First-principles data

According to PET-MAD-S 1.6 (machine-learned potential), Sc3YGaN5 in Cmcm (remark: doubtful: the cell and its end members may not have kept one structure) has a ΔE_mix vs. I4/mmm Sc3Ga2N5 and I4/mmm Sc3Y2N5 of 58.34 meV per atom. According to DFT-PBEsol, CdHgTe2 in P3m1 has a formation energy of -0.26 eV/atom. According to HSE06@PBE, Hf3ZrSSe7 in Cm has a calculated electronic band gap of 1.03 eV. At the DFT-r2SCAN level, a (100)-oriented GeSc2SeTe3 surface in Imm2, No. 44 (film thickness 14.5 Å) shows an IP of 4.87 eV. According to HSE06@PBE, a (11-20)-oriented lithium arsenide surface in P6/mmm, No. 191 (film thickness 6.8 Å) has an IP of 4.40 eV. At the PBE0 level, CGeSi10 in P1, No. 1 shows a calculated largest Eg near the Fermi energy of 1.450 eV and a calculated E_gap (HOMO-LUMO) of 1.450 eV. According to DFT-PBEsol, a (11-20)-oriented AlAs3Ga2 surface in P3m1, No. 156 (film thickness 6.0 Å) has a calculated Eg^dir of 0.522 eV. At the PET-OMat-S (machine-learned potential) level, D023-Ga3Zr shows an atomic volume of 17.6 Å^3/atom. At the r²SCAN+D3(BJ) level, the (100) surface of GaAl2 in C2/m (21.0 Å film) (remark: doubtful) shows a N(E) within ~0.2 eV of EF of 0.364 states/eV per atom. According to PET-OMAD-S+D3(BJ) (machine-learned potential), Cd5HgS3Te3 in Pm, No. 6 has a formation energy of -0.38 eV/atom. At the DFT (LDA) level, a (010)-oriented MgO2Sn surface in P2_1/m, No. 11 (film thickness 7.0 Å) shows an IP of 4.91 eV. According to SevenNet-l3i5 (machine-learned potential), Ag12SbSn3 in Pmm2, No. 25 has a bulk modulus B of 78 GPa. According to DFT-PBEsol, Si_Ga in a sheet of gallium selenide (1 out of 18) has an a of 3.774 Å, a height difference Δz between the highest and lowest atoms of 4.843 Å, an average distance from the impurity site to the 4 nearest atoms of 2.378 Å and a change in the in-plane area per atom of 0.905 %. According to PET-MAD-S 1.6+D3(BJ) (machine-learned potential), rhombohedral molybdenum disulphide has a C44 of 16.29 GPa. Experimentally, it has a C44 of 16.9 GPa (3-layer polytype, Raman interlayer shear modes). According to HSE06@PBE, a (110)-oriented zinc blende cadmium selenide surface in F-43m, No. 216 (film thickness 4.3 Å) has a calculated electronic band gap of 2.67 eV. As measured, bulk CdSe (zinc blende, F-43m) has a band gap of 1.71 eV. At the DFT-PBE level, YAgTe2 in P-421m shows a calculated electronic band gap of 0.89 eV.